Q: What does r²SCAN give for TiV2CN2 (P-3m1, No. 164)?
A: The density of electronic states g(E) within roughly 0.2 eV on either side of the Fermi level is 0.611 states/eV per atom, the polarization-averaged intraband plasma energy is 5.738 eV, the bare in-plane plasma frequency ωp,ab is 5.776 eV, the free-carrier plasma energy in the c direction is 5.661 eV, the ρ0λ averaged over transport directions is 6.755 10⁻¹⁶ Ω m² and the basal-plane resistivity scaling figure of merit (ρ0λ) is 6.642 10⁻¹⁶ Ω m².

Task: estimate the WC result for ordered Ta0.5Nb0.5CoSi (P-4m2, No. 115).
Answer: formation energy -0.69 eV/atom

Q: What does r²SCAN+SOC give for ordered RbHgTe0.5Se0.5 (C2/m, No. 12)?
A: The formation energy is -0.73 eV/atom.

Task: estimate the r²SCAN result for ordered Mg0.5Cd0.25Zn0.25Se0.5S0.5 (Cm, No. 8).
Answer: electron effective mass 0.20 m₀

Task: estimate the HSEsol result for Ti3Pt2Si (P4/mmm, No. 123).
Answer: computed Eg 0.00 eV

Task: estimate the mTASK result for Sc2InN3 (I4/mmm, No. 139) (at 10 GPa).
Answer: computed Eg 1.37 eV

Task: estimate the HSE result for InTaF6 (R-3m, No. 166).
Answer: computed Eg 4.82 eV

Task: estimate the PBE0 result for Pb3Sn3Se4S2 (P1, No. 1) (remark: doubtful: it includes the strain energy of another functional's geometry).
Answer: PbSnSe2–PbSnS2 mixing energy (R3m endmembers as reference) 3.141 meV/atom

Task: estimate the HSE result for ordered RbLiTe0.5Se0.5 (Imma, No. 74).
Answer: V/N 29.7 Å³ per atom

Q: What does r²SCAN+D3(BJ) give for Ca2VI6 (P-31m, No. 162) (remark: doubtful)?
A: The hole effective mass (harmonic mean over directions) is 3.045 m₀.

Task: estimate the GGA-PBEsol result for In3AlNSb3 (Amm2, No. 38) (+4.5% shear strain between [010] and [001]).
Answer: density of electronic states g(E) within roughly 0.2 eV on either side of the Fermi level 0.260 states/eV per atom, total energy per atom referenced to zero strain 3.657 meV/atom and shear component of the stress tensor 0.949 GPa

Q: What does GGA-PBEsol give for MgLiCuSnS4 (I-4, No. 82) (+3% biaxial strain in the (001) plane, other dimensions held) (remark: without LO-TO splitting)?
A: The highest optical phonon frequency at Γ is 332 1/cm.

Task: estimate the AM05 result for ordered Sr0.5Ca0.5Se3 (P-4, No. 81).
Answer: V/N 24.4 Å³ per atom

Q: What does DFT-LDA give for TiSe (titanium monoselenide) (P63/mmc, No. 194) (+1% uniaxial strain along [0001], other dimensions held)?
A: The density of electronic states g(E) within roughly 0.2 eV on either side of the Fermi level is 0.577 states/eV per atom, the average electron speed at the Fermi level is 2.488 10⁵ m/s, the total energy per atom referenced to zero strain is 1.282 meV/atom and the uniaxial stress (+ tensile, − compressive) is 2.650 GPa.

Task: estimate the HSE12 result for NOCl (nitrosyl chloride) (P21/c, No. 14).
Answer: computed Eg 3.14 eV

Q: What does GGA-PBEsol give for MgTiIrAl (F-43m, No. 216)?
A: The bulk elastic modulus is 159 GPa.

Task: estimate the r²SCAN result for ordered In0.5Al0.5As0.5P0.5 (Pmmn, No. 59) (remark: doubtful: the cells may differ in a second way, such as a distortion that only some of them made, so their differences needn't come from the stated change).
Answer: density of electronic states g(E) within roughly 0.2 eV on either side of the Fermi level 0.438 states/eV per atom

Task: estimate the HSE result for TiN (R3m).
Answer: V/N 9.4 Å³ per atom
Experimentally, TiN (Fm-3m) has a volume of 9.51 Å³/atom (diffraction).

Q: What does r²SCAN give for ZrGa2 (Cmcm)?
A: The density of electronic states g(E) within roughly 0.2 eV on either side of the Fermi level is 0.537 states/eV per atom.

Q: What does OFR2 give for LaAu2ZnGa2 (P-3m1, No. 164)?
A: The formation energy is -0.55 eV/atom.

Q: What does HSE give for CsAlTe2 (C2/c, No. 15)?
A: The electron effective mass is 0.67 m₀.

Task: estimate the GGA-PBEsol result for Na2LiTaSSe3 (Cm, No. 8).
Answer: ε(0) 3.7

Q: What does HSEsol give for CuGe2Sb2As (Cm)?
A: The V/N is 24.9 Å³ per atom.

Q: What does HISS+SOC give for NiCuZnAl (P4mm, No. 99)?
A: The computed Eg is 0.00 eV.

Q: What does r²SCAN give for NaCaAs (F-43m, No. 216) (on the lattice of NaCaP)?
A: The avg. NN distance rNN is 2.928 Å and the mean distance d_avg of the 8 nearest atoms from the As site is 2.928 Å.

Q: What does r²SCAN give for Mg6LaTi (P4/mmm, No. 123) (remark: not the ground state; doubtful: two programs disagree under PBEsol)?
A: The highest spin moment of any atom is 1.605 μB.

Q: What does SG4 give for AuAlS2 (R-3m, No. 166)?
A: The elastic modulus C13 is 56.40 GPa, the elastic modulus C33 is 356.9 GPa, the elastic modulus C44 is 11.16 GPa, the Poisson's ratio νH in the Hill approximation is 0.348, the isotropic aggregate VP is 4.471 km s⁻¹ and the transverse elastic wave velocity in the polycrystal is 2.158 km s⁻¹.

Q: What does r²SCAN+D3(BJ)-ATM give for Ga3YN4 (R3m)?
A: The V/N is 12.8 Å³ per atom.

Task: estimate the HSE result for LiThNSe (R-3m, No. 166) (+2.25% shear strain between [11-20] and [1-100]).
Answer: avg. NN distance rNN 2.413 Å, minimum first-shell distance around Se 2.486 Å and maximum first-shell bond length around selenium 2.614 Å

Task: estimate the HSE result for Ba2LaBiO6 (C2/m, No. 12) (-1.5% uniaxial strain along [010]).
Answer: V/N 16.8 Å³ per atom

Q: What does GGA-PBEsol give for MgCdZnTe3 (R3m, No. 160)?
A: The hole effective mass (harmonic mean over directions) is 0.238 m₀, the G_Hill is 14.64 GPa, the aggregate Young's modulus Y (VRH) is 39.28 GPa, the elastic modulus C11 is 61.35 GPa and the elastic modulus C12 is 31.72 GPa.

Q: What does HSE give for Ti2SiO6 (P-31m, No. 162)?
A: The computed Eg (direct) is 3.723 eV.